Simulation summary

We ran r2SCAN+D3(BJ) on ordered AlSe0.75S0.25 (Cm, No. 8) and found that its theoretical minimum direct band gap is 1.842 eV.
When rock-salt sodium hydride is calculated with GW (G₀W₀@PBE), the theoretical minimum direct band gap is 7.036 eV.
When a 2D sheet of BrIPb is calculated with r2SCAN, the theoretical minimum direct band gap is 3.485 eV.
When the zirconium tungsten oxide ZrWO5 (I4mm, No. 107) is calculated with PBE0, the theoretical minimum direct band gap is 3.508 eV.
When ordered Sn0.25Si0.75O2 (Fmm2, No. 42) is calculated with HSE06@PBE, the theoretical minimum direct band gap is 5.479 eV.
We ran HSEsol on a 2D sheet of Bi2Sb4Te9 and found that its theoretical minimum direct band gap is 1.311 eV.
We ran LDA+U on the magnesium zinc oxide MgZn2O3 (Cmc21, No. 36) (under +4.5% shear between [010] and [100]) and found that its theoretical minimum direct band gap is 2.154 eV. Experimentally, MgZn2O3 (alloy, P63mc) has a band gap of 3.99 eV (film, optical transmission).
When cubic zirconium(IV) oxide (Fm-3m, No. 225) is calculated with rSCAN, the theoretical minimum direct band gap is 4.385 eV. Experimentally, ZrO2 (monoclinic, P21/c) has a smallest direct gap of 5.3 eV (electron energy loss spectroscopy).
When ordered Hg0.5Cd0.5S (P3m1, No. 156) (same cell size and shape as HgZnS2) is calculated with HSE06, the theoretical minimum direct band gap is 1.349 eV.
We ran GW (G₀W₀@PBE) on As2Ga3P (P63mc, No. 186) and found that its theoretical minimum direct band gap is 1.485 eV.
We ran HSEsol on a 2D sheet of stannic sulfide (SnS2) and found that its theoretical minimum direct band gap is 2.593 eV.
When AlBNP (P-6m2, No. 187) (under 2 GPa pressure) is calculated with PBEsol+D3(BJ), the theoretical minimum direct band gap is 0.601 eV.
We ran PBEsol on half-Heusler titanium cobalt antimonide and found that its theoretical minimum direct band gap is 1.810 eV.
We ran PBEsol on the magnesium titanium tin oxide Mg2TiSnO6 (R3, No. 146) (biaxially strained by -3.6% in the (10-10) plane, cell otherwise fixed) and found that its theoretical minimum direct band gap is 3.313 eV.
When ScGaO3 (R3c) (+2% biaxial strain in the (0001) plane, other dimensions held) is calculated with r2SCAN, the theoretical minimum direct band gap is 3.728 eV.
We ran PBE0@PBE on GaAlAs2 (P3m1) (at 0.5 GPa) and found that its theoretical minimum direct band gap is 2.248 eV.
When the lead tin telluride Pb4Sn3Te7 (C2/m, No. 12) (uniaxial [100] strain of +3%) is calculated with LDA, the theoretical minimum direct band gap is 0.294 eV.
We ran PBE0@PBE on rubidium hydroxide (RbOH) (Cmcm, No. 63) (-2% (001) biaxial strain) and found that its theoretical minimum direct band gap is 5.524 eV.
When AlAsBiIn (R3m, No. 160) is calculated with PBE0 (remark: doubtful: the run may have ended in a false, metastable or unconverged electronic or spin state), the theoretical minimum direct band gap is 0.395 eV.
When ordered In2S2.5Se0.5 (C2, No. 5) is calculated with HSE06@PBE (remark: doubtful: the step to a band edge, which was taken from another method's bands, may not hold here), the theoretical minimum direct band gap is 0.813 eV.
When LiPS3 (C2/m) (+1% uniaxial strain along [010]) is calculated with PBE, the theoretical minimum direct band gap is 2.109 eV.
When AlBN2 (P-4m2, No. 115) is calculated with HSE06@PBE, the theoretical minimum direct band gap is 4.439 eV.
When SbScSe2Te (R3m, No. 160) (uniaxial ε_[1-100] = +2.25%, ε⊥ = 0) is calculated with HSEsol, the theoretical minimum direct band gap is 0.792 eV.
When ordered Al0.5Ga0.5Sb (P3m1, No. 156) is calculated with HSE06, the theoretical minimum direct band gap is 0.752 eV.
When Mo2S2SeTe (P3m1, No. 156) (biaxially strained by -3% in the (0001) plane, cell otherwise fixed) is calculated with rev-vdW-DF2, the theoretical minimum direct band gap is 1.096 eV.
We ran HSEsol on a 2D sheet of ordered PbS0.5Se0.5 and found that its theoretical minimum direct band gap is 1.757 eV.
When GeO7SiY2 (Cm, No. 8) (uniaxial [001] strain of +0.75%) is calculated with HSE06@PBE, the theoretical minimum direct band gap is 6.170 eV.
When Ge2SSe (P21/m) (-0.8% uniaxial strain along [100]) is calculated with HSE06@PBE, the theoretical minimum direct band gap is 1.550 eV. Experimentally, unstrained Ge2SSe (alloy, Pnma) has a smallest direct gap of 1.38 eV (polarised absorption and photoreflectance).
When the yttrium lutetium aluminum oxide YLuAl2O6 (Pmma, No. 51) is calculated with PBE, the theoretical minimum direct band gap is 4.514 eV.
We ran HSE06@PBE on AsBiF12Li2 (P-1, No. 2) (uniaxial [001] strain of -1%) and found that its theoretical minimum direct band gap is 4.933 eV.
We ran PBEsol on hafnium(IV) silicate (HfSiO4) (I41md, No. 109) and found that its theoretical minimum direct band gap is 3.252 eV.
When the sodium titanium molybdenum oxide Na2TiMoO6 (R3, No. 146) is calculated with PBEsol, the theoretical minimum direct band gap is 1.994 eV.